Simulation summary

| crystal | space group | case | expt. | method | remark | result |
|---|---|---|---|---|---|---|
| D022 vanadium trialuminide | - | -2.4% strain applied along the [110] axis | - | r2SCAN meta-GGA | doubtful | density of states within about 0.2 eV of the Fermi level 0.152 states/eV per atom |
| hexagonal lanthanum monosulphide | No. 194 | - | - | LDA (VWN) | doubtful | density of states within about 0.2 eV of the Fermi level 0.714 states/eV per atom |
| tetragonal KLiTe | No. 129 | -1% strain applied along the [001] axis | - | DFT-LDA | - | energy relative to the unstrained cell 0.255 meV/atom; uniaxial stress, positive in tension -0.271 GPa |
| CsCl-type MgLa | - | - | volume 31.29 Å³/atom (diffraction) | DFT (PBEsol) | - | volume 29.8 Å³/atom |
| hcp Ru | P63/mmc | at 3 GPa | Ru (P63/mmc) at ambient pressure: bulk modulus 320.8 GPa (298 K, isothermal) | DFT (PBEsol) | - | bulk modulus 364 GPa |
| hexagonal TaMo₂N₃ | No. 189 | - | - | r2SCAN meta-GGA | - | phonon-limited resistivity at 300 K 28.4 μΩ cm |
| aluminium nitride | - | +2% strain applied along the [112̄0] axis | unstrained AlN (P63mc): volume 10.43 Å³/atom (diffraction) | PET-OMAD-S (machine-learned potential) | - | volume 10.6 Å³/atom |
| cubic Rb₂NaRhF₆ | No. 225 | - | - | SCAN | doubtful | hole mass (harmonic mean over directions) 7.102 m_e |
| PtS | P42/mmc | -2.25% uniaxial strain along [001] | unstrained PtS (tetragonal, B17, P42/mmc): optical gap 0.8 eV (polycrystal) | DFT (PBEsol) | - | theoretical band gap 0.66 eV |
| hexagonal SrCdSi | No. 187 | - | - | r2SCAN meta-GGA | - | resistivity times mean free path, ρλ (mean over directions) 32.27 10⁻¹⁶ Ω m²; resistivity times mean free path, ρλ (in the basal plane) 28.79 10⁻¹⁶ Ω m²; resistivity times mean free path, ρλ (along c) 42.59 10⁻¹⁶ Ω m²; Poisson's ratio (Hill average) 0.231; longitudinal speed of sound in a polycrystal 4.354 km/s; transverse speed of sound in a polycrystal 2.576 km/s |
| hexagonal tripotassium antimonide | - | - | volume 42.02 Å³/atom (diffraction) | PET-OMAD-S (machine-learned potential) | - | volume 41.7 Å³/atom |
| trigonal BaAlSiH | No. 156 | - | - | DFT (PBEsol) | - | shear modulus (Hill average) 41.28 GPa; Young's modulus (Hill average) 98.52 GPa; elastic constant C11 136.1 GPa; elastic constant C12 33.40 GPa; elastic constant C13 27.52 GPa |
| δ-tungsten monocarbide | - | +3% equibiaxial strain in (0001) | unstrained WC (P-6m2): resistivity 19.2 μΩ cm (printed as conductivity); unstrained WC (δ-WC, hexagonal, P-6m2): resistivity 20 μΩ cm | r2SCAN meta-GGA | - | resistivity from phonons at 300 K (in the basal plane) 14.05 μΩ cm; resistivity from phonons at 300 K (along c) 22.53 μΩ cm; electron-phonon coupling constant λ 0.176; electrons' mean free path at 300 K 18.87 nm |
| 2H-carborundum | - | +1.6% equibiaxial strain in (0001) | unstrained SiC (P63mc): volume 10.34 Å³/atom (diffraction) | PET-OMat-S (machine-learned potential) | - | volume 10.8 Å³/atom |
| aluminium arsenide | - | +4.5% strain applied along the [001] axis | unstrained AlAs (F-43m): volume 22.67 Å³/atom (diffraction) | GFN1-xTB (tight binding) | - | volume 22.0 Å³/atom |
| hexagonal RuMg | No. 187 | - | - | PET-MAD-S 1.6 (machine-learned potential) | - | formation energy 0.19 eV/atom |